Simulation summary

When Ti6AuTe2 in P-62m is calculated with HSE06, the volume is 18.1 Å³/atom.

Measurements on CuTe (Pmmn) find a volume of 22.45 Å³/atom (diffraction). When vulcanite CuTe in Pmmn is calculated with r2SCAN+rVV10, the volume is 22.7 Å³/atom.

When MgIr2Ga in P4/mmm (biaxially strained by -1.5% in the (100) plane) is calculated with PBEsol, the volume is 13.7 Å³/atom.

We ran HSE06 on Cs3NbSe3Te in R3m and found that its volume is 43.2 Å³/atom.

We ran rVV10 on La2SeF2Cl2 in R-3m (-1.2% uniaxial deformation along [1-100]) and found that its volume is 22.8 Å³/atom.

We ran PET-OMat-S (machine-learned potential) on Al3AsSb2 in P63mc and found that its volume is 27.9 Å³/atom.

We ran r2SCAN+rVV10 on SrRh2GeP in I4mm and found that its volume is 18.1 Å³/atom.

We ran sX-LDA on H in P63/mmc (at 1 GPa) and found that its volume is 6.9 Å³/atom.

When BaMgAg2 in R-3m is calculated with PET-OMat-S (machine-learned potential), the volume is 29.0 Å³/atom.

We ran r2SCAN on LaRuAsO in P4/nmm and found that its volume is 18.2 Å³/atom.

We ran PBEsol on TiPdSi in Pnma and found that its volume is 14.5 Å³/atom.

When LaNiN2 in P4/mmm is calculated with HSE03, the volume is 13.1 Å³/atom.